1. cubic Ba$_2$OsAlO$_6$ (Fm$\bar{3}$m): MACE-MPA-0 (machine-learned potential) (remark: not the ground state) longitudinal speed of sound in a polycrystal 5.765 km/s, transverse speed of sound in a polycrystal 3.118 km/s, elastic Debye temperature 443.0 K
2. antifluorite dimagnesium silicide: PET-OMat-S (machine-learned potential) longitudinal speed of sound in a polycrystal 7.869 km/s, transverse speed of sound in a polycrystal 4.818 km/s, elastic Debye temperature 569.5 K [lab value: Debye temperature = 450 K (300 K)]
3. cubic germanium antimonide (Fm$\bar{3}$m), on the lattice of SnSb: PET-OMat-S (machine-learned potential) longitudinal speed of sound in a polycrystal 2.790 km/s, transverse speed of sound in a polycrystal 1.597 km/s, elastic Debye temperature 170.9 K
4. monoclinic InGaAlP$_3$ (Cm): DFT-PBE longitudinal speed of sound in a polycrystal 5.861 km/s, transverse speed of sound in a polycrystal 3.354 km/s, elastic Debye temperature 392.7 K
5. C (Fd-3m): DFT (LDA) longitudinal speed of sound in a polycrystal 18.14 km/s, transverse speed of sound in a polycrystal 12.24 km/s, elastic Debye temperature 2248 K [lab value: longitudinal speed of sound = 18000 m/s (diamond), transverse speed of sound = 12300 m/s (diamond), Debye temperature = 1860 K (diamond)]
6. MoO3 (Pm-3m), on the lattice of OsO3: PET-MAD-S 1.6 (machine-learned potential) longitudinal speed of sound in a polycrystal 9.541 km/s, transverse speed of sound in a polycrystal 5.150 km/s, elastic Debye temperature 728.1 K [lab value: unstrained MoO3 (Pnma): Debye temperature = 340 K (calorimetric, specific heat)]
7. cubic Co$_3$NiFe$_4$ (Im$\bar{3}$m): EAM (force field) longitudinal speed of sound in a polycrystal 5.519 km/s, transverse speed of sound in a polycrystal 2.712 km/s, elastic Debye temperature 402.7 K
8. L12 Co$_3$Pt: SevenNet-l3i5 (machine-learned potential) longitudinal speed of sound in a polycrystal 5.172 km/s, transverse speed of sound in a polycrystal 2.808 km/s, elastic Debye temperature 405.3 K
9. cubic TiTaMo$_2$ (Fm$\bar{3}$m): MACE-MPA-0 (machine-learned potential) longitudinal speed of sound in a polycrystal 4.748 km/s, transverse speed of sound in a polycrystal 2.040 km/s, elastic Debye temperature 269.5 K
10. cubic thallous chloride (Fm$\bar{3}$m): PET-OMAD-S (machine-learned potential) longitudinal speed of sound in a polycrystal 2.213 km/s, transverse speed of sound in a polycrystal 0.985 km/s, elastic Debye temperature 104.5 K [lab value: TlCl (CsCl type, Pm-3m): longitudinal speed of sound = 2.271 km/s (298 K, Hill average from single-crystal constants, ultrasonic pulse), transverse speed of sound = 1.159 km/s (298 K, Hill average from single-crystal constants, ultrasonic pulse); TlCl (Pm-3m): Debye temperature = 124 K]
11. cubic Au$_3$Pd (Pm$\bar{3}$m), on the lattice of Au3Cu: DFT-PBEsol longitudinal speed of sound in a polycrystal 3.914 km/s, transverse speed of sound in a polycrystal 1.504 km/s, elastic Debye temperature 201.7 K
12. B2 CuY: PET-OMAD-S (machine-learned potential) longitudinal speed of sound in a polycrystal 4.312 km/s, transverse speed of sound in a polycrystal 2.311 km/s, elastic Debye temperature 282.7 K [lab value: CuY (Pnma): Debye temperature = 260 K (calorimetric, calorimetry 2-80 K)]